DFT results

crystal  space group  system  theory  remark  result  expt.
Be₂CdZnS₄  P3m1  -  MACE-MPA-0 (machine-learned potential)  -  C44 25.94 GPa; Voigt-Reuss-Hill Poisson ratio ν_VRH 0.304; polycrystalline longitudinal elastic wave velocity vl 5.609 km s⁻¹; shear sound speed (polycrystalline) 2.975 km s⁻¹; Debye temperature from elastic constants 373.6 K  -
AgInSe₂  R-3m  +1.5% equibiaxial strain in (11-20)  HSE06  -  strain energy per atom 3.142 meV atom⁻¹; ⟨σ∥⟩ (tension positive) 1.502 GPa  -
Ta₄WV  P4/mmm  -  HSEsol  without LO-TO splitting  ω_max(Γ) 226 cm^-1  -
K2NiF4-type Ba₂SnO₄  -  -  PET-MAD-S 1.6 (machine-learned potential)  -  average volume per atom 16.4 Å³/atom  volume = 16.17 Å³/atom (diffraction)